Calculated properties

With r²SCAN+rVV10, we obtain for F4 H3 N1 O1 (P1) a formation energy of -1.29 eV/atom.

With r²SCAN+rVV10, we obtain for Cl2 N1 Zr2 (P-3m1) a width of the hyperbolic range of photon energy of 1.21 eV, a chroma C* of 9, a lightness L* of 73, a redness a* of -2, a yellowness b* of 8 and a least plasma energy over polarisations of 0.43 eV.

With evGW0, we obtain for the yttrium magnesium oxide Y2MgO4 (Fd-3m) a calculated band gap of 6.68 eV.

With linear response in PBEsol, we obtain for intermetallic Y2RhAg (P4/mmm) an electron-phonon coupling λ of 0.35.

With r2SCAN, we obtain for As1 Ge1 Nb1 (P4/nmm) a plasma energy in r2SCAN of 2.62 eV, a resistivity at 300 K of a square wire 8 nm wide in r2SCAN of 92.5 μΩ cm, a phonon-limited resistivity at 77 K by Ziman's formula in r2SCAN of 8.52 μΩ cm, a rise of the phonon-limited resistivity with temperature at 300 K in r2SCAN of 0.37 % per K, a Drude lifetime of the electrons at 300 K in r2SCAN of 11.4 fs and a ratio of the highest to the lowest resistivity by direction in r2SCAN of 1.38.

Calculations on NaLaS2 (I41/amd) with r²SCAN, quasi-harmonic to first order yield a mean linear thermal expansion at 300 K by r2SCAN of 19.7 10⁻⁶/K, a mean Grüneisen parameter at 300 K by r2SCAN of 1.58 and a thermal pressure coefficient at 300 K by r2SCAN of 2.41 MPa/K.

Calculations on F6 N1 O2 P1 (R-3) with optB86b-vdW yield a calculated band gap of 3.08 eV.

Calculations on Cl1 O4 V1 (P2_1) with HSE06 yield a calculated least direct gap of 2.76 eV.

Calculations on intermetallic Hf3IrAu2Al3 (P-6) with r2SCAN yield a calculated band gap of 0.00 eV.

With r2SCAN, we obtain for Fe2 Ge1 Sb1 Tc4 (R-3m) a spin polarisation of the current, negative for the minority spin of 0.0 %, a lowest plasma frequency of any direction of 3.29 eV, a highest plasma frequency of any direction of 3.77 eV, a resistivity times mean free path of 13.5 10⁻¹⁶ Ω m², a resistivity times mean free path, along the best axis of 12.6 10⁻¹⁶ Ω m² and a resistivity times mean free path, along the worst axis of 15.8 10⁻¹⁶ Ω m².

With r²SCAN+rVV10, we obtain for Br2 Se6 (C2) a field gradient Vzz at Br of 74.18 10²¹ V/m², an asymmetry η of the gradient at Br of 0.19, a quadrupole resonance frequency of ⁷⁹Br of 278.6 MHz and a quadrupole coupling of ⁷⁹Br of 553.7 MHz.

Calculations on the mercury titanium molybdenum oxide HgTiMoO6 (Cm) with r²SCAN+D4 yield a formation energy of -2.12 eV/atom.

Calculations on KSrNbO4 (P4/nmm) with r2SCAN yield a density of 4.50 g/cm³ and a cohesive energy of 5.82 eV/atom.

With the Bethe-Salpeter equation (on r²SCAN's bands), we obtain for C6 Cs2 N6 Os1 Zn1 (Fm-3m) a total oscillator strength of the first bright exciton of 2.53 per nm³, a best-polarised oscillator strength of the first bright exciton of 2.5 per nm³, a binding energy of the lowest singlet exciton by the Bethe-Salpeter equation of 1.790 eV, a height of the first bright exciton above the lowest singlet of 463 meV and a separation of the lowest singlet from the first that isn't dark of 463 meV.

Calculations on calcite-type ferric borate with r2SCAN yield a volume of 8.9 Å³/atom. In experiments on it, the volume is 8.95 Å³/atom (diffraction).

With r²SCAN+rVV10, from the Fermi surface, we obtain for intermetallic ThRhGa (P-62m) a mean plasma frequency of 3.29 eV.